trigonal Sn6Ge5Si (P3m1, trigonal) | HSE06 | calculated band-gap energy 0.00 eV
trigonal indium aluminum arsenide InAlAs2 (P3m1, trigonal) | PBEsol | volume per atom 25.4 A^3/atom
orthorhombic C2N2Te (Cmce, orthorhombic) | r2SCAN+D4 | volume per atom 22.0 A^3/atom
tetragonal Nb9AsO25 (P4/n, tetragonal), uniaxial strain ∥ [110]: -3% | PET-MAD-S 1.6 (machine-learned potential) | volume per atom 13.3 A^3/atom
Sn6CuTeSe (P-6) | SevenNet-l3i5 (machine-learned potential) | heat of formation 0.04 eV atom⁻¹
C10H14O4Pt (P-1), +0.5% biaxial strain in the (001) plane | rVV10 | volume per atom 9.2 A^3/atom; vs experimental value: unstrained C10H14O4Pt (P-1): volume = 9.54 Å³/atom (200 K, diffraction)
Cs2PdSe2 (Immm) | PET-OMAD-S (machine-learned potential) | Voigt–Reuss–Hill shear modulus 12.39 GPa | Hill Young's modulus E_H 32.31 GPa | ν_VRH 0.304 | v_L (polycrystal) 2.788 km s⁻¹ | polycrystalline transverse sound velocity 1.480 km s⁻¹ | θ_D^el 156.5 K
monoclinic Sr2RuAuZn6 intermetallic (C2/m, monoclinic) | PET-MAD-S 1.6 (machine-learned potential) (remark: doubtful) | heat of formation -0.25 eV atom⁻¹